crystal; symmetry; system; method; atomic volume [Å³/atom]; experimental value
Ba2SrTiSn2O9; P-3m1; -; rigid-ion Morse (force field); 13.4; -
MgCdSSe; P3m1; -0.5% biaxial strain in the (0001) plane; LDA; 24.3; -
K3RbSr4Bi4; I4mm; -; r²SCAN; 46.6; -
Pd2Au; I4/mmm; -; PBEsol; 15.3; -
Cs2NaInI4; P2/m; -; PBEsol; 45.3; -
Mo3S2Se4; P-3m1; -; rVV10; 20.2; -
Ba4Sn3O10; I4/mmm; -; rigid-ion Morse (force field); 15.0; -
Ga2B3P5; Imm2; -; PBEsol; 14.5; -
InCrO2; R-3m; +1.5% biaxial strain in the (11-20) plane; MACE-MPA-0 (machine-learned potential); 13.8; -
TaSiGe; P4/nmm; -; PBEsol; 15.9; -
YPb2; Cmcm; +1.5% biaxial strain in the (100) plane; HSE06; 28.7; unstrained YPb2 (Cmcm): volume 27.77 Å³/atom (diffraction)
Mg3Cd2Se5; R-3m; -; MACE-MPA-0 (machine-learned potential); 22.0; -
MgHfPd2; Fm-3m; -; PBEsol; 16.6; -
IrNi; Pm-3m; -; LDA; 12.0; -
CaOCl; C2/m; -; optB88-vdW; 19.8; -
MgY2ScC; P4/mmm; -; r²SCAN; 23.0; -
BaPbWO6; P312; at 6 GPa; PET-OMat-S (machine-learned potential); 16.0; -
Zr4PbGe; Imma; -; HSE06; 21.8; -
CdHgZn2Te4; Amm2; -; r²SCAN; 31.8; -
Tl2O2ClI; Pmm2; -; r2SCAN+D3(BJ); 23.6; -
Mg2Hg4Se5S; Cm; +1.5% biaxial strain in the (100) plane; r2SCAN+D4; 27.8; -
Ba2IrNiO6; Fm-3m; +1% biaxial strain in the (001) plane; PBEsol; 12.7; -
Pb4MgS4Se; R-3m; -; HSE06; 25.3; -
Hf3Bi; Pm-3n; -; LDA; 20.9; -
Ti5Pt3; Cmmm; -; PBEsol; 15.4; -
Pt4AgTiCu4; Pmmm; -; r2SCAN+SOC; 14.0; -
ordered Hf0.5Ti0.5Si2; C2/m; -; r²SCAN; 15.0; -
B3N2As; I-4m2; -1.2% uniaxial strain along [001]; PET-OMAD-S (machine-learned potential); 8.1; -
MoN2; P63/mmc; at 2.5 GPa; WC; 9.2; -
BaAgIn2; R3m; -; PBEsol; 29.9; -
NiAu4Cd; P4/mmm; -; r2SCAN+rVV10; 16.4; -
CaEuSn4; P2/m; -; PBEsol; 29.5; -